First-principles data

## La [Im-3m]
r2SCAN results
electronic DOS in a window of about ±0.2 eV centered on the Fermi energy: 2.740 states/eV per atom
avg. Fermi velocity vF: 2.923 10⁵ m/s

## PtPdFe₂ [C2/m]
MACE-MPA-0 (machine-learned potential) results
GH: 72.33 GPa
modulus of elasticity (Hill average): 191.8 GPa
Poisson's ratio (Hill): 0.326
speed of sound (longitudinal, polycrystalline): 4.812 km/s
polycrystalline transverse sound velocity: 2.444 km/s
Debye temperature from elastic wave velocities: 337.0 K

## Bi2Te3-type In2Te3 [R-3m], -1.2% biaxial strain in the (0001) plane
PBE+D3(BJ) results
electronic DOS in a window of about ±0.2 eV centered on the Fermi energy: 0.282 states/eV per atom
energy difference ΔE with respect to the unstrained lattice: 2.110 meV/atom
mean biaxial stress (tension positive): -0.971 GPa

## CaZn₂NSb [Pmmm]
PBEsol results
lowest zone-center optical phonon frequency (negative if imaginary): 64.77 cm^-1

## RuFe [Pm3̄m]
PET-OMat-S (machine-learned potential) results
speed of sound (longitudinal, polycrystalline): 5.507 km/s
polycrystalline transverse sound velocity: 3.014 km/s
Debye temperature from elastic wave velocities: 426.0 K

## AgGaSeTe [P4/mmm]
PBE results
calculated energy gap: 0.00 eV

## Gd₄AgCoO₈ [Cmmm]
PBE+U results
ΔEf: -2.68 eV per atom

## pyrophanite (MnTiO3) [R-3], -1% uniaxial strain along [0001]
PBEsol results
magnetic moment per atom: 0.00 μB/atom

## Fe₅Rh₄Cu [P4/m]
SCAN results
magnetic moment per atom: 2.02 μB/atom

## KCr₃O₈ [C2/m], under uniaxial strain of +2% in the [001] direction, other dimensions fixed
PBE results
max. atomic spin moment ms: 2.667 μB

## TaGe [P63/mmc]
PBE results
remark: doubtful
avg. Fermi velocity vF: 3.664 10⁵ m/s

## CdSnO₂ [Pm]
PBE results
mean distance d_avg of the 4 nearest atoms from the Cd site: 2.319 angstrom

## RbKMnF₅ [C2/m]
PBE+U results
ΔEf: -2.97 eV per atom

## V₃CuP₄O₁₆ [Pm]
r2SCAN results
max. atomic spin moment ms: 1.860 μB

## calcium titanate [Amm2]
HSE06 results
calculated lowest direct bandgap: 4.491 eV
expt.: CaTiO3 (orthorhombic perovskite, Pnma): smallest direct gap = 3.5 eV (Gamma-Gamma, approximate)

## ordered W₀.₂₅Mo₀.₇₅Se₂ [Pm]
r2SCAN+D3(BJ) results
mean atomic volume: 21.0 Å^3/atom

## hafnium oxide [Pbca]
r2SCAN results
low-frequency dielectric constant: 18.1
expt.: HfO2 (phase not stated): static permittivity = 25 (298 K)

## GeSi3O8 [P-4m2], at 6 GPa
HSE06@PBE results
calculated energy gap: 6.86 eV

## ordered Si₀.₆₂₅Ge₀.₃₇₅ [P4̄3m], 1.5 GPa
PBEsol results
lowest zone-center optical phonon frequency (negative if imaginary): 86.54 cm^-1

## ordered Cd₀.₂Mg₀.₈O [I4̄m2], biaxially strained by +0.8% in the (001) plane
r2SCAN results
mean atomic volume: 12.7 Å^3/atom

## CSiO₄ [F4̄3m]
LDA results
electron effective mass m*: 0.75 m_e

## Ba₃SrNb₂O₉ [P6₃/mmc]
HSE06@PBE results
calculated lowest direct bandgap: 5.341 eV

## BaCoPO₅ [C2]
PBE+U results
max. atomic spin moment ms: 2.930 μB

## 4H-Ge [P63/mmc], -2.4% biaxial strain in the (0001) plane
PET-OMat-S (machine-learned potential) results
lowest zone-center optical phonon frequency (negative if imaginary): 46.69 cm^-1

## SiO2 [R32]
PBE results
mean atomic volume: 16.4 Å^3/atom
expt.: SiO2 (P3221): volume = 12.56 Å³/atom (diffraction)

## Ru₂Pt [C2/m], under +2.25% shear between [001] and [010]
r2SCAN results
average nearest-neighbor distance ⟨dNN⟩: 2.615 angstrom
smallest first-neighbour distance of platinum: 2.665 angstrom
maximum first-shell Pt–neighbour separation r_max: 2.838 angstrom

## bcc tantalum, 10 GPa
PBE results
mean atomic volume: 17.4 Å^3/atom
expt.: Ta (Im-3m) at ambient pressure: volume = 18.01 Å³/atom (diffraction)

## Zn₂CrP₂O₉ [C2]
r2SCAN results
magnetic moment per atom: 0.14 μB/atom

## In₃PAsSb [Cm]
PET-OMat-S (machine-learned potential) results
bulk modulus: 45 GPa

## Li₂TaNbO₆ [C2]
PBEsol results
remark: doubtful
hole effective mass (harmonic mean over directions): 1.443 m_e

## 2H-LiNbS₂
HSE06 results
calculated lowest direct bandgap: 2.242 eV

## Sr₂TiMnO₆ [P4/mmm], lattice fixed to that of Ca₂TiMnO₆
WC results
calculated energy gap: 0.00 eV